GGA-PBEsol gives triclinic AlPdAg5 (#1) (at 12 GPa) an electronic density of states near the Fermi level (within about 0.2 eV) of 0.289 states/eV per atom.
GGA-PBEsol predicts that monoclinic BiZrSr2O6 (#14) (+1.5% uniaxial strain along [010], other dimensions held) has an electronic density of states near the Fermi level (within about 0.4 eV) of 0.210 states/eV per atom, a strain energy of 2.010 meV atom⁻¹ and an applied uniaxial stress (σ > 0 for tension) of 3.268 GPa.
HSE12s predicts that trigonal Tl3Pt2 (#164) has a V/N of 22.0 Å³ per atom.
rev-vdW-DF2 gives orthorhombic TiSe2 (#62) an enthalpy of formation of -1.09 eV/atom.
OFR2 gives monoclinic Hg2Cd2MgTe5 (#12) an electronic density of states near the Fermi level (within about 0.2 eV) of 0.443 states/eV per atom.
In experiments on unstrained Co2MnSi (Fm-3m), the saturation moment per atom is 1.235 μB (polycrystal, 4.2 K, magnetisation at 70 kOe). WC predicts that Heusler Co2MnSi (-0.8% biaxial strain in the (001) plane) has a net magnetization of 1.25 μB/atom.
r²SCAN predicts that SrCaY4O8 (Amm2) (+2.4% biaxial strain in the (001) plane) has a longest Ca–X distance (X = first-shell neighbor) of 2.319 Å and a lattice strain perpendicular to the (001) planes of -1.685 %.
r²SCAN gives orthorhombic Al3In2As3Sb2 (#44) a length of lattice vector a of 4.264 Å, a lattice parameter b of 4.266 Å, a cell length c of 30.24 Å, a ρ of 4.703 g cm⁻³ and an average nearest-neighbour interatomic distance of 2.576 Å.
GGA-PBEsol predicts that ilmenite-type TiZnO3 (+0.5% uniaxial strain along [0001]) has a V/N of 10.3 Å³ per atom.
LDA (VWN) predicts that InGa2 (I4/mmm) (on the lattice of InSn2) has an electronic density of states near the Fermi level (within about 0.2 eV) of 0.521 states/eV per atom and a mean Fermi speed of 8.665 10⁵ m/s.
r2SCAN+rVV10 gives tetragonal Pt2Hf (#139) a V/N of 17.0 Å³ per atom.
r²SCAN predicts that Sc2AuAl (P4/mmm) has a bulk modulus of 93 GPa.